DFT results

| Crystal | Symmetry | System | Theory | Remark | Result | measured |
|---|---|---|---|---|---|---|
| ordered Al0.75In0.25N | Pm-3m, no. 221 | C_N defect (next to 6 Al), 3.12% C doping | LDA | - | lattice parameter along the a axis 4.225 angstrom; mean distance between the dopant and its 6 nearest neighbours 2.089 angstrom; per-atom volume change ΔV/V_0 0.118 % | - |
| ZnCd2Hg3S3Te3 | Cm, no. 8 | - | HSE | - | computed direct band gap 0.185 eV | - |
| PbSn2SSe2 | P-3m1 | (10-10) surface, 10.9 Å film | PET-OMat-S (machine-learned potential) | - | specific surface energy 0.28 J m-2 | - |
| beta1-NiZn(110) slab | - | film 9.4 angstroms in thickness | PW91 | doubtful: it includes the strain energy of another functional's geometry | specific surface energy 1.55 J m-2 | - |
| ScInN2 | P3m1 | - | GGA-PBE | - | elastic stiffness coefficient c44 47.39 GPa; isotropic Poisson ratio (VRH) 0.335; longitudinal wave speed c_L in a polycrystal 6.162 km/s; shear sound speed (polycrystalline) 3.070 km/s; Θ_D (elastic) 413.6 K | - |
| SiO2 | Pna21 | (010) surface, 7.1 Å film | BKS (force field) | doubtful | specific surface energy 2.80 J m-2 | SiO2 (amorphous, fused silica): mean surface energy = 0.3 J/m² (approximate, solid-vapour) |
| Na5MnO4 | Pmn2_1, no. 31 | - | HSE03 | doubtful | computed largest E_g near the Fermi energy 2.510 eV | - |
| Ta2NbMoCo12 | Imm2, no. 44 | - | MACE-MPA-0 (machine-learned potential) | - | B_0 233 GPa | - |
| LaTe2 | Pma2 | - | MACE-MPA-0 (machine-learned potential) | doubtful | volume 32.1 Å³/atom | LaTe2 (P4/nmm): volume = 31.74 Å³/atom (diffraction) |
| MgZn5O6 | P3m1 | neutral Li interstitial, 36-atom cell, from the pure elements | GGA-PBE | - | ΔE_f -0.04 eV | - |
| PdCoO2 delafossite(11-20) slab | - | film 7.0 angstroms in thickness | GGA-PBEsol | - | specific surface energy 1.75 J m-2 | - |
| ordered MoS0.5Se1.5 | P2/m, no. 10 | - | PBE+D3(BJ) | - | lattice parameter along the a axis 5.612 angstrom; unit-cell edge length b 3.243 angstrom; c-axis lattice parameter 12.58 angstrom; ρ 6.687 g cm⁻³; avg. NN distance r_NN 2.461 angstrom; angle between the a and c axes of the conventional cell 90.50 deg | - |
| LaLuN2(110) slab | P4/mmm, no. 123 | film 12.4 angstroms in thickness | LDA | doubtful: the k-points may have missed a band edge, or a crossing of bands | ionisation energy 2.95 eV | - |
| GeSi2N4 | Pm | neutral F interstitial, 28-atom cell | LDA | - | computed largest E_g near the Fermi energy 3.593 eV; computed HOMO-LUMO gap 0.000 eV | - |
| Pd4Al3Ge | R3, no. 146 | Sb_Ge defect, substitution level 1/4 | GGA-PBE | doubtful | N(E) within ~0.4 eV of E_F 0.264 states/eV per atom | - |
| bcc Fe | Im-3m | (001) surface, 4.3 Å film | r²SCAN | - | total magnetic moment per atom 3.02 μB/atom | - |
| LiTlGe(10-10) slab | P6_3mc, no. 186 | film 3.9 angstroms in thickness | GGA-PBE | - | N(E) within ~0.2 eV of E_F 0.540 states/eV per atom | - |
| rhodium germanide | P6_3mc, no. 186 | - | GGA-PBE | - | lattice parameter along the a axis 3.728 angstrom; c-axis lattice parameter 6.879 angstrom; ρ 7.040 g cm⁻³; avg. NN distance r_NN 2.380 angstrom; shortest nearest-neighbor distance 2.380 angstrom | RhGe (orthorhombic, Pnma): density = 9.7 g/cm³ |
| HfCoNiSi2(100) slab | I-4m2, no. 119 | film 7.4 angstroms in thickness | GGA-PBE | - | specific surface energy 2.45 J m-2 | - |
| ordered Cd0.375Mg0.375Zn0.25S0.625Se0.375 | Cm, no. 8 | - | PET-MAD-S 1.6 (machine-learned potential) | - | G_VRH 19.87 GPa; E_VRH 53.42 GPa; Γ-point frequency of the computational cell's topmost phonon branch 363.1 cm-1; Cd3Zn5S5Se3–Cd3Mg5S5Se3 mixing energy (Cm endmembers as reference) 7.820 meV per atom | - |
| MnP-type palladium monosilicide(001) slab | - | film 9.1 angstroms in thickness | optB88-vdW | - | N(E) within ~0.2 eV of E_F 0.479 states/eV per atom | - |
| cubic boron phosphide | - | O_P defect, substitution level 1/27 | GGA-PBEsol | doubtful | substitutional energy 0.98 eV | - |
| rock-salt hafnium carbide(001) slab | Fm-3m, no. 225 | film 4.7 angstroms in thickness | GGA-PBE | - | N(E) within ~0.2 eV of E_F 0.129 states/eV per atom | - |
| ordered GeSe0.5Te0.5 | Cm, no. 8 | - | GGA-PBEsol | - | volume 23.8 Å³/atom | - |